Calculated properties

Q: What does MACE-MPA-0 (machine-learned potential) give for Cd₃Al₂SnO₈ in Cm?
A: The formation enthalpy is -1.96 eV per atom.

Q: What does hybrid DFT (HSE06) give for Sc2YN3 in Immm?
A: The theoretical Eg (direct) is 1.621 eV.

Task: estimate the rigid-ion Morse (force field) result for ordered Mg₀.₅Zn₀.₅O in P3m1 (P3m1 ordering, 50% unlike pairs).
Answer: energy relative to the P3m1 ordering with 33% unlike pairs -0.155 meV/atom

Q: What does DFT (PBE) give for Zr₃P₂S₃ in P6̄2m (ε_[0001] = -1%, uniaxial)?
A: The N(E) within ~0.2 eV of EF is 0.193 states/eV per atom, the energy relative to the unstrained structure is 0.841 meV/atom and the uniaxial stress σ (positive in tension) is -1.281 GPa.

Q: What does SevenNet-0 (machine-learned potential) give for BaAg₂Se₂ in I4/mmm (biaxially strained by +2% in the (001) plane)?
A: The energy relative to the unstrained structure is 4.097 meV/atom and the mean in-plane stress σ∥ (positive = tensile) is 1.259 GPa.

Q: What does DFT (PBE) give for rock-salt TiC in Fm-3m?
A: The average volume per atom is 10.2 Å3/atom.
When it is measured, the volume is 10.13 Å³/atom (diffraction).

Q: What does MACE-MPA-0 (machine-learned potential) give for SnWO₅ in Pmc2₁ (ε_[001] = +1%, uniaxial)?
A: The average volume per atom is 17.5 Å3/atom.

Task: estimate the revPBE result for ordered Cd₀.₅Hg₀.₅S in R3m (biaxially strained by +2.4% in the (0001) plane).
Answer: theoretical Eg (direct) 0.187 eV

Task: estimate the PW91 result for BiTaO₄ (bismuth orthotantalate) in C2/c.
Answer: ΔE (vs. Cmmm phase) -159.0 meV/atom

Task: estimate the PBE+D3(BJ) result for beta-bismuth(I) iodide in C2/m (ε_[100] = +2%, uniaxial).
Answer: energy relative to the unstrained structure 0.660 meV/atom and uniaxial stress σ (positive in tension) 0.267 GPa

Task: estimate the DFT (PBEsol) result for LiH (lithium hydride) in Fm3̄m (ε_[111] = +0.8%, uniaxial).
Answer: unit-cell parameter a 3.983 Å, D_calc 0.836 g/cm^3, average nearest-neighbor distance 1.991 Å, shortest center-to-vertex distance in the H coordination polyhedron 1.991 Å, distance from hydrogen to the furthest atom in its first coordination sphere 1.991 Å and mean lateral strain ε_lat -0.030 %
In the lab, unstrained LiH (rock salt, Fm-3m) shows a = 4.085 Å (X-ray diffraction) and a density of 0.77 g/cm³ (X-ray density).

Task: estimate the DFT (PBE) result for Ag₂LiScCl₆ in Fm3̄m (6 GPa).
Answer: me* 0.33 mₑ

Task: estimate the DFT (LDA) result for InGaAl₄N₆ in Cm (remark: doubtful: it includes the strain energy of another functional's geometry).
Answer: formation enthalpy -1.27 eV per atom

Task: estimate the rigid-ion Morse (force field) result for MnZrO₃ in R3̄ (ε_[11̄00] = +0.8%, uniaxial).
Answer: average volume per atom 12.7 Å3/atom

Task: estimate the HSE06@PBE result for monoclinic WO3 in P21/c (at 2 GPa).
Answer: theoretical Eg (direct) 3.139 eV
Experiment gives WO3 (P21/c) at ambient pressure a smallest direct gap of 3.5 eV (direct optical gap, photoelectrochemical).

Q: What does SCAN give for Ni₂Co₃AgAl₆ in P3̄m1 (remark: doubtful: it includes the strain energy of another functional's geometry)?
A: The formation enthalpy is -0.51 eV per atom.

Q: What does DFT (PBE) give for CdHgZn₃Se₅ in Imm2?
A: The average volume per atom is 26.0 Å3/atom.

Task: estimate the DFT (PBE) result for Li₂AgHF₂ in P3̄m1 (biaxially strained by -1.5% in the (0001) plane).
Answer: N(E) within ~0.2 eV of EF 0.062 states/eV per atom

Task: estimate the MACE-MPA-0 (machine-learned potential) result for HfZr₂S₆ in Immm.
Answer: average volume per atom 20.4 Å3/atom

Task: estimate the MACE-MPA-0 (machine-learned potential) result for KScO₂ in R3̄m (biaxially strained by +0.8% in the (0001) plane).
Answer: lowest optical phonon frequency at Γ (imaginary shown as negative) 113.4 cm^-1

Q: What does DFT (PBE) give for BaTi2SnS6 in P4/mmm (at 2 GPa)?
A: The relative volume change is -2.498 %.

Q: What does DFT (LDA) give for TaTiO₄ in Cmmm?
A: The average volume per atom is 10.8 Å3/atom.

Task: estimate the CHGNet 0.3.0 (machine-learned potential) result for Ta₂NbSi₆ in C222 (biaxially strained by -1% in the (001) plane).
Answer: energy relative to the unstrained structure 1.996 meV/atom and mean in-plane stress σ∥ (positive = tensile) -2.147 GPa

Task: estimate the DFT (LDA) result for HfWO5 in Pmn21 (remark: doubtful: it includes the strain energy of another functional's geometry).
Answer: formation enthalpy -2.98 eV per atom

Q: What does DFT (PBE) give for Co₃NiSi₈ in Cmmm (ε_[100] = +2%, uniaxial)?
A: The unit-cell parameter a is 7.755 Å, the lattice constant b is 10.62 Å, the unit-cell parameter c is 3.788 Å, the D_calc is 4.899 g/cm^3, the average nearest-neighbor distance is 2.320 Å and the shortest center-to-vertex distance in the Co coordination polyhedron is 2.316 Å.

Task: estimate the DFT (PBE) result for WV3As4 in P-3m1.
Answer: N(E) within ~0.2 eV of EF 0.536 states/eV per atom

Task: estimate the DFT (PBEsol) result for RuCo₃Cu₂ in Pmmm.
Answer: formation enthalpy 0.23 eV per atom

Q: What does DFT (PBE) give for ZnSnO3 in R32 (-2.4% biaxial strain in the (0001) plane)?
A: The average volume per atom is 11.6 Å3/atom.

Q: What does PBE0@PBE give for InGaAlP₃ in P3m1 (P3m1 ordering, 0% unlike pairs)?
A: The theoretical band gap is 2.57 eV.

Q: What does GW (G₀W₀@PBE) give for hexagonal zinc telluride in P6₃mc?
A: The theoretical Eg (direct) is 2.088 eV.
In experiments on ZnTe (P63mc), the band gap is 2.3 eV (nanostructure, micro-photoluminescence of single nanowires at room temperature).

Task: estimate the TPSS result for GePbCSn in Pmm2.
Answer: N(E) within ~0.2 eV of EF 0.366 states/eV per atom and mean Fermi velocity ⟨vF⟩ 6.169 10⁵ m/s

Q: What does HSE06@PBE give for tetragonal SrZrO3 in I4/mcm?
A: The theoretical band gap is 5.50 eV.